{"compound": "stannite-type CuZn2GaSe4", "method": "HSE06 hybrid DFT", "calculated band gap [eV]": 1.80}
{"compound": "monoclinic Sr2La2Ge2O9", "space_group": "P21/c", "system": "temperature: 300", "method": "Boltzmann equation in r2SCAN", "mean width of the phonons, as a share of their frequency, in r2SCAN at 300 K [%]": 4.9, "share of the lattice thermal conductivity that is tunnelling between modes in r2SCAN at 300 K [%]": 30}
{"compound": "PtBe5", "space_group": "F-43m", "method": "HSE06 hybrid DFT", "calculated least direct gap [eV]": 1.08}
{"compound": "hexagonal Zr6RuSi2", "space_group": "P-62m", "system": "(21-31) face", "method": "r2SCAN meta-GGA", "surface energy [J/m²]": 1.86}
{"compound": "orthorhombic ScNbO4 (scandium orthoniobate)", "space_group": "P21212", "method": "r2SCAN meta-GGA", "electronic permittivity by r2SCAN": 5.40}
{"compound": "Bi2SnS4", "space_group": "Pnma", "method": "r2SCAN meta-GGA", "formation energy [eV per atom]": -0.43}
{"compound": "trigonal As2Te", "space_group": "P-3m1", "method": "r2SCAN+D4", "formation energy [eV per atom]": 0.05}
{"compound": "Ba3As", "space_group": "C2/m", "system": "(001) surface", "method": "r2SCAN+rVV10", "work function [eV]": 3.00}
{"compound": "monoclinic Y2Ti2O7 (yttrium dititanate)", "space_group": "P21", "method": "r2SCAN meta-GGA", "density [g/cm³]": 4.98, "energy above competing phases [meV/atom]": -19, "cohesive energy [eV/atom]": 7.06, "experimental value": "Y2Ti2O7 (pyrochlore, Fd-3m): density = 5.03 g/cm³ (directly measured density)"}
{"compound": "Sr2AlRhO6", "space_group": "Fm-3m", "system": "(100) surface", "method": "r2SCAN meta-GGA", "surface energy [J/m²]": 1.37}
{"compound": "YAgO2", "space_group": "R-3m", "method": "r2SCAN meta-GGA", "volume [Å³ per atom]": 16.5}
{"compound": "cubic MgSc2O4", "space_group": "Fd-3m", "system": "temperature: 300", "method": "r2SCAN meta-GGA", "lattice thermal conductivity in its best direction at 300 K by the Boltzmann equation in r2SCAN [W/(m K)]": 23.06, "mean lattice thermal conductivity with one isotope of each element at 300 K by the Boltzmann equation in r2SCAN [W/(m K)]": 23.23, "share of the heat-carrying phonons' scattering that is by four-phonon collisions at 300 K by the Boltzmann equation in r2SCAN [%]": 3.5, "free path beyond which half of the heat is carried at 300 K by the Boltzmann equation in r2SCAN [nm]": 113.1, "lattice thermal conductivity along a at 300 K by the Boltzmann equation in r2SCAN [W/(m K)]": 23.06, "lattice thermal conductivity along b at 300 K by the Boltzmann equation in r2SCAN [W/(m K)]": 23.06}
{"compound": "hexagonal Rh2IrTe3", "space_group": "P63/mmc", "system": "(10-10) face", "method": "r2SCAN+rVV10", "surface energy [J/m²]": 0.77}
{"compound": "tetragonal BeGe2Si3As2", "space_group": "P-4m2", "method": "r2SCAN meta-GGA", "volume [Å³ per atom]": 20.1}
{"compound": "rhombohedral PbTiO3 (lead(II) titanate)", "space_group": "R-3", "method": "r2SCANh, of the electrons alone, at long wavelengths", "birefringence": 0.176, "refractive index": 2.154, "experimental value": "PbTiO3 (P4mm): refractive index = 2.668 (ceramic, at 633 nm, 300 K, ellipsometry)"}
{"compound": "orthorhombic ordered In0.5Al0.5P", "space_group": "Pmn21", "method": "r2SCAN+rVV10", "shear modulus [GPa]": 42, "Young's modulus [GPa]": 107}
{"compound": "Be3SiAs2Te2", "space_group": "P-4m2", "method": "r2SCAN+rVV10", "volume [Å³ per atom]": 20.5}
{"compound": "CaAu", "space_group": "Cmcm", "method": "r2SCAN meta-GGA", "magnetic moment [μB per atom]": 0.00}
{"compound": "cubic CsK2As", "space_group": "Fm-3m", "system": "(111) face", "method": "r2SCAN+rVV10", "surface energy [J/m²]": 0.28}
{"compound": "Zn7InCrSn3ON11", "space_group": "Pmn21", "system": "gap: G0W0, wavelength: 193, period: 100, width: 30, height: 150", "method": "r2SCAN with the gap of G0W0 from r2SCAN, with independent particles", "film's refractive index n at 193 nm": 2.21, "film's extinction coefficient k at 193 nm": 1.15}
{"compound": "monoclinic Sn2OF5", "space_group": "C2", "method": "r2SCAN meta-GGA", "volume [Å³ per atom]": 16.0, "experimental value": "Sn2OF5 (C2/m): volume = 14.19 Å³/atom (293 K, diffraction)"}
{"compound": "rhombohedral Na3VOS3", "space_group": "R3m", "method": "BSE on r2SCAN", "linear dichroism of the O K edge [Mb]": 3.28, "depth of the O K edge's first peak under the conduction band by the Bethe-Salpeter equation [eV]": 2.0}
{"compound": "BaZrTe3", "space_group": "Pnma", "method": "r2SCAN+rVV10", "magnetic moment [μB per atom]": 0.00}
{"compound": "orthorhombic Mg2Rh2B", "space_group": "Cmce", "method": "r2SCAN meta-GGA", "density [g/cm³]": 6.31, "cohesive energy [eV/atom]": 4.64, "states at Fermi level [per eV per atom]": 0.16}
{"compound": "spinel magnesium cobaltite", "method": "DD-r2SCANH", "calculated band gap [eV]": 4.36}
{"compound": "trigonal Pb4La4Ti7O24", "space_group": "P3", "system": "(10-12) face", "method": "r2SCAN meta-GGA", "surface energy [J/m²]": 1.01}
{"compound": "Ta2VO6", "space_group": "P42/mnm", "method": "r2SCAN+U+rVV10", "largest atomic moment [μB]": 2.13, "magnetisation [T]": 0.00, "lead of parallel spins over the best other order [meV per magnetic atom]": -10}
{"compound": "tetragonal NaBaAgSiTe4", "space_group": "I-4", "method": "r2SCAN meta-GGA", "density [g/cm³]": 4.97, "energy above competing phases [meV/atom]": 14, "cohesive energy [eV/atom]": 3.31}
{"compound": "rhombohedral ordered PdTe0.25Se0.75", "space_group": "R3m", "method": "rev-vdW-DF2", "formation energy [eV per atom]": -0.20}
{"compound": "trigonal FeCo2Si6", "space_group": "P-3m1", "method": "r2SCAN meta-GGA", "magnetic moment [μB per atom]": 0.00}
{"compound": "HfTiNb2", "space_group": "F-43m", "system": "(110) surface", "method": "GGA-PBEsol", "surface energy [J/m²]": 1.98}
{"compound": "orthorhombic LiMgCoB6", "space_group": "Pmma", "method": "isotropic Eliashberg theory in PBEsol", "superconducting temperature by isotropic Eliashberg theory [K]": 3.1}